1. Rb6GaAlO6 (space group Cm): MACE-MPA-0 (machine-learned potential) volume 20.7 Å3/atom
2. YPb2TaO6 (space group Amm2), uniaxial strain ε = +3% along [010]: DFT (PBE) volume 16.5 Å3/atom
3. ordered Ge1.5Si1.5N4 (space group R3), -2.4% equibiaxial strain in (0001): DFT (PBEsol) volume 10.2 Å3/atom
4. Ta2Nb2V3N7 (space group C2/m), +1.2% equibiaxial strain in (001): DFT (PBEsol) volume 9.8 Å3/atom
5. Pb2O3 (space group P21/c), +2.4% uniaxial strain along [100]: DFT (PBEsol) volume 15.5 Å3/atom [experiment: unstrained Pb2O3 (P21/c): volume = 15.28 Å³/atom (diffraction)]
6. W3MoS2Te6 (space group Pm), -1% biaxial strain in the (001) plane: PBE+D3(BJ) volume 22.9 Å3/atom
7. Pb2SeTe (space group P3m1): WC volume 38.5 Å3/atom
8. HfVSe4 (space group Pc): DFT (PBEsol) volume 21.5 Å3/atom
9. ordered PtGe0.5Si0.5 (space group P21/m): MACE-MPA-0 (machine-learned potential) volume 15.9 Å3/atom
10. BaNi2PAs (space group I4mm): PET-MAD-S 1.6 (machine-learned potential) volume 19.2 Å3/atom
11. BiRuO3 (space group R3c), +1% equibiaxial strain in (11-20): MACE-MPA-0 (machine-learned potential) volume 12.9 Å3/atom
12. ZrNb2MoN4 (space group Cm): PET-OMat-S (machine-learned potential) volume 11.2 Å3/atom
13. cubic Rb2KInF6, +1.2% equibiaxial strain in (001): DFT (r2SCAN) volume 19.4 Å3/atom [experiment: unstrained Rb2KInF6 (Fm-3m): volume = 18.78 Å³/atom (298 K, diffraction)]
14. KIn2Ga (space group F-43m): PET-MAD-S 1.6 (machine-learned potential) volume 26.8 Å3/atom
15. RbCrAsO4 (space group P-1): PBE+U volume 17.6 Å3/atom
16. FeB-type titanium monoboride, -1% equibiaxial strain in (001): PET-MAD-S 1.6 (machine-learned potential) volume 10.5 Å3/atom [experiment: unstrained TiB (Pnma): volume = 10.67 Å³/atom (diffraction)]
17. YScAlN3 (space group P3m1): SevenNet-l3i5 (machine-learned potential) volume 11.6 Å3/atom
18. HgCd3S2Te2 (space group P3m1): PET-OMat-S (machine-learned potential) volume 31.2 Å3/atom
19. NbSSe (space group P-6m2), P-6m2 order with 35% unlike pairs: PBE+D3(BJ) volume 19.2 Å3/atom
20. In2GaAlO6 (space group P-6m2), at 4 GPa: DFT (r2SCAN) volume 11.0 Å3/atom
21. Ga6N5As (space group P3m1): DFT (PBEsol) volume 12.8 Å3/atom
22. GeSnO4 (space group F-43m): rigid-ion Morse (force field) volume 24.7 Å3/atom
23. NbZr2O6 (space group Immm), -1.6% equibiaxial strain in (001): PET-MAD-S 1.6 (machine-learned potential) volume 10.5 Å3/atom
24. PbH2 (lead dihydride) (space group Fm-3m): DFT (r2SCAN) volume 14.7 Å3/atom